* NiSn (P63/mmc), +0.75% uniaxial strain along [0001]: OFR2 mean density of states in a window of roughly ±0.2 eV centred on EF 0.520 states/eV per atom, Fermi velocity averaged over the Fermi surface 7.000 10⁵ m/s, strain energy 0.363 meV/atom, uniaxial normal stress (compression negative) 1.044 GPa
* SnO₂ (tin dioxide) (Pnma): HSE volume per atom 12 Å3/atom; vs measured: SnO2 (P42/mnm): volume = 11.91 Å³/atom (diffraction)
* CaB2SiO6 (R-3), -1% biaxial strain in the (11-20) plane: GGA-PBEsol strain energy 1.785 meV/atom, mean in-plane stress σ∥ (positive = tensile) -3.082 GPa
* BiSbF₆ (Amm2): r²SCAN Γ-point frequency of the computational cell's topmost phonon branch 471.0 cm⁻¹
* GaAl3AsSb3 (P3m1), -1.2% uniaxial strain along [0001]: r²SCAN+SOC volume per atom 28 Å3/atom
* HfAuCu₄ (F4̄3m): HSE enthalpy of formation -0.3 eV atom⁻¹
* Ti₄IrAg (P4/mmm): GGA-PBEsol compression modulus 152 GPa
* SrCu₄P₂ (R3̄m): HSE mean density of states in a window of roughly ±0.2 eV centred on EF 0.106 states/eV per atom
* Cr₂IrAu₅ (I4/mmm): r²SCAN lattice parameter a 5.688 Å, c-axis length 8.071 Å, mass density 16.29 g/cc, nearest-neighbor distance averaged over all atoms 2.844 Å
* Cr₄N (Cmmm), P = 7.5 GPa: r²SCAN mean density of states in a window of roughly ±0.2 eV centred on EF 1.040 states/eV per atom
* α-rhombohedral boron: HSE computed energy gap 2.0 eV; vs measured: B (β, R-3m): band gap = 1.53 eV (direct)
* SiN2 (Pa-3), +2.4% biaxial strain in the (001) plane: r²SCAN lowest zone-center optical phonon frequency (negative if imaginary) 395.2 cm⁻¹, orientationally averaged electronic relative permittivity εr,∞ 5.325, polarization-averaged long-wavelength refractive index 2.308
* Ag₄C₂S₃O₃ (Pm): r²SCAN+D4 hole effective mass (harmonic mean over directions) 0.903 m0
* rock-salt AgBr (Fm-3m): HSE06+BSE index of refraction n at a wavelength of 589 nm accounting for electron-hole attraction 2.498; vs measured: refractive index = 2.253 (at 589.3 nm)
* CsRbLi₂I₄ (Imm2), biaxially strained by +1% in the (100) plane: rSCAN strain energy 0.562 meV/atom, mean in-plane stress σ∥ (positive = tensile) 0.223 GPa
* Nb3W5 (Pmm2): AM05 volume per atom 16 Å3/atom
* Ti₅Pt₃ (P4̄m2): PET-MAD-S 1.6 (machine-learned potential) lowest zone-center optical phonon frequency (negative if imaginary) 81.87 cm⁻¹
* ordered Mg₀.₅Zn₀.₅Y (Fm3̄m): HSE volume per atom 25 Å3/atom
* Ba₂AuSb (P4/mmm), lattice parameters set to Sr₂AuSb values: r²SCAN mean density of states in a window of roughly ±0.2 eV centred on EF 0.279 states/eV per atom, Fermi velocity averaged over the Fermi surface 5.610 10⁵ m/s, isotropically averaged Drude plasma energy 2.890 eV, Drude plasma frequency for light polarized in the basal plane 1.996 eV, free-carrier plasma energy in the c direction 4.132 eV, (ρλ)_avg over directions 36.48 10⁻¹⁶ Ω m²
* B3 zinc oxide, +1.2% uniaxial deformation along [001]: GW (G0W0@r²SCAN) computed energy gap 2.3 eV; vs measured: unstrained ZnO (zinc blende, F-43m): band gap = 3.27 eV
* SnVS₄ (R3m): HSE06+D3(BJ) computed energy gap 0.0 eV
* BiSeBr (P63mc): rVV10 volume per atom 32 Å3/atom
* RuNiZn₂ (P4/mmm), lattice parameters set to FeNiZn₂ values: SevenNet-0 (machine-learned potential) (remark: doubtful: it relaxed to a cell whose proportions differ from the given one's by over 8%; without LO-TO splitting) highest phonon wavenumber at q = 0 (without LO–TO splitting) 236 cm⁻¹
* PbZn₃S₃Te (P3m1): r²SCAN (remark: without LO-TO splitting) highest phonon wavenumber at q = 0 (without LO–TO splitting) 326 cm⁻¹